First-principles data

crystal; symmetry; case; functional; result; experimental value
hexagonal Ge2 Ni3 Pd3 Si1; P-62m; -; SCAN; density of states within about 0.2 eV of the Fermi energy 0.268 states/eV per atom; -
inverse Heusler Fe2CoSi; F-43m; -; PBEsol+SOC; total magnetic moment per atom 1.22 μ_B/atom; saturation moment per atom = 1.22 μB (polycrystal, 5 K, SQUID magnetometry at 5 T)
trigonal hafnium carbide (Hf3C2); P-3m1; -; r2SCAN meta-GGA; "density 12.50 g cm⁻³; mean nearest-neighbor separation 2.256 Å; unit-cell parameter a 3.293 Å; c 7.914 Å; average Hf-site bond length (first coordination sphere) 2.290 Å"; -
rhombohedral AuInAg intermetallic; R-3m; -; WC; density of states within about 0.2 eV of the Fermi energy 0.350 states/eV per atom; -
LiSc2NbO6; R3; -; DFT-LDA; volume 11.0 Å³/atom; -
WPdPt; Cmcm; -; DFT-LDA; volume 14.5 Å³/atom; -
orthorhombic Li1 N1 O1 Ti1; Pmmn; -; OFR2; hole effective mass (harmonic mean over directions) 0.369 m_e; -
rhombohedral sodium bismuth tin oxide (NaBiSn2O6); R3; -; HSE03+SOC; Debye temperature from elastic constants 437.2 K; -
tetragonal Zr2PdIn intermetallic; P4/mmm; -; DFT-LDA; "density of states within about 0.2 eV of the Fermi energy 0.766 states/eV per atom; average electron speed at the Fermi level 3.757 10⁵ m/s"; -
rhombohedral Ge1 Pb9; R3m; -; PET-OMat-S (machine-learned potential); volume 41.3 Å³/atom; -
tetragonal Al2 As3 B1; I-4m2; keeping the Al2BP3 lattice; r2SCAN meta-GGA; "mean nearest-neighbor separation 2.209 Å; average nearest-neighbor distance at the 4-coordinate As site 2.249 Å"; -
monoclinic Ge5 Si3; Pm; biaxially strained by +3.6% in the (001) plane, cell otherwise fixed; r2SCAN meta-GGA; minimum optical phonon frequency ω_min at the Γ point (imaginary modes negative) 73.21 cm^-1; -
tetragonal Cl2 Li4 O1; I4/mmm; -; DD-r²SCANH; calculated band gap Eg 8.72 eV; -
stannite Cu2ZnSiTe4; I-42m; (100) in-plane biaxial strain of -2.4%; DFT (PBEsol); volume 25.4 Å³/atom; -
WOF3; Cmcm; +1.6% biaxial strain in the (100) plane; r²SCAN+rVV10; "cell length b 5.602 Å; c 5.586 Å; density 6.741 g cm⁻³; mean nearest-neighbor separation 1.904 Å; distance from tungsten to the closest atom in its first coordination shell 1.852 Å; maximum first-shell W–neighbour separation r_max 2.101 Å"; -
monoclinic Ca2In3Sn intermetallic; Cm; -; PET-OMAD-S (machine-learned potential); bulk modulus B0 40 GPa; -